Calculated properties

Calculations on MnCd₂Al [Fm3̄m, #225] with DFT-PBEsol yield a net spin moment of 0.88 μB/atom.
With DFT-PBEsol, we obtain for cubic Cs3AlF6 [Fm-3m] an ε_s of 12.2.
Calculations on delafossite CuInO₂ (biaxial ε_∥ = +1.6%, (112̄0) plane) with PBEsol+D3 (remark: doubtful: the gap is so narrow that the bands may be crossed or inverted) yield a calculated bandgap of 0.14 eV.
Calculations on a sheet of Ge2PBr (-1.2% biaxial strain in its plane) with DFT-PBE yield an electron affinity χ of 4.28 eV.
With LDA+SOC, we obtain for TiSnS₄ [P3m1, #156] a conduction-band effective mass of 0.83 m_e.
With EAM (force field), we obtain for MoCo [R3̄m, #166] a mean atomic volume of 14.0 Å3/atom.
With BLYP, we obtain for wolframite-type ScTaO₄ a calculated bandgap of 3.86 eV.
Calculations on ordered Sc₀.₅Ga₀.₅N [C2/m, #12] with DFT-PBEsol yield a ΔH_f of -1.12 eV atom⁻¹.
When Si (Fd-3m) is measured, the volume is 20.02 Å³/atom (300 K, diffraction). With DFT-PBE, we obtain for 4H-Si a mean atomic volume of 20.5 Å3/atom.
Calculations on CdHgZnSe₃ [Imm2, #44] with PET-OMat-S (machine-learned potential) yield a ΔH_f of -0.49 eV atom⁻¹.
With DFT (LDA), we obtain for SnMgO₂ [P4/nmm, #129] a mean atomic volume of 16.6 Å3/atom.
Calculations on ordered BiGa₀.₅In₀.₅S₃ [P6̄m2, #187] (uniaxial strain ∥ [0001]: -3%) with SevenNet-0 (machine-learned potential) yield an E_strain of 3.437 meV atom⁻¹ and a uniaxial stress σ (positive in tension) of -1.382 GPa.
Calculations on ordered CdS₀.₂₅Se₀.₇₅ [Cm, #8] with Stillinger-Weber (force field) yield a mean atomic volume of 26.9 Å3/atom.
Experiment gives LiBeAs (P4/nmm) a volume of 14.57 Å³/atom (diffraction). Calculations on LiBeAs [P63/mmc] with DFT-PBEsol yield a mean atomic volume of 14.9 Å3/atom.
With DFT (LDA), we obtain for Rh [Fd3̄m, #227] a DOS within ~0.2 eV of E_F of 2.137 states/eV per atom and a maximum local spin moment of 0.000 Bohr magnetons.
With DFT-PBEsol, we obtain for CdNi₂O₄ [I4₁/a, #88] a DOS within ~0.4 eV of E_F of 0.367 states/eV per atom, a spin polarization ratio near the Fermi energy of 53.92 %, a maximum local spin moment of 0.695 Bohr magnetons and a total energy with respect to the Fd3̄m structure of -5.72 meV atom⁻¹.